Computed values

MgHfSi2O7 in C2, aluminum-on-silicon substitution, substituted fraction x = 1/6 / DFT-PBE / unit-cell edge length a: 6.465 Å / lattice parameter b: 8.627 Å / c-axis lattice parameter: 4.846 Å / mean dopant-site bond length (CN = 4): 1.788 Å / change in average atomic volume: 1.275 %
In2NP, (100) surface slab, thickness ≈ 8 Å, indices referred to the ordered cell, Sb substituted for the outermost P / DFT (LDA) / ionization potential: 5.3 eV
tetragonal scheelite BiVO4 in I4_1/a, neutral interstitial vanadium, cell size N_atoms = 24 / DFT (LDA) / total spin magnetic moment of the cell: 3 μB / highest spin moment of any atom: 1.050 μB
Sc2GaAlO6 in R3 / PW91 (remark: doubtful) / m_h* (harmonic average over directions): 1.087 m_e
ordered Mg0.5Zn0.5O in Pmn2_1, neutral vacant zinc site, biaxially strained by +0.8% in the (001) plane ({0001} in hexagonal notation), cell of 32 atoms, elemental reference states / PBEsol+D3(BJ) / ΔE_f: 6.5 eV
rock salt ZnO / PBEsol+D3(BJ) / volume: 10 Å³/atom [observed: ZnO (P63mc): volume = 11.90 Å³/atom (298 K, diffraction)]
LaCu2Sn2 in P4/nmm / DFT-PBE / unit-cell edge length a: 4.524 Å / c-axis lattice parameter: 10.71 Å / crystal density: 7.624 g/cm³ / ⟨d_NN⟩: 2.772 Å / minimum interatomic distance: 2.561 Å [observed: a = 4.485, c = 10.523 Å (CaBe2Ge2 type)]
Ag3Cd(0001) slab in P6_3/mmc, 4.8 Å thick film / RPBE (remark: doubtful) / mean density of states in a window of roughly ±0.2 eV centred on E_F: 0.394 states/eV per atom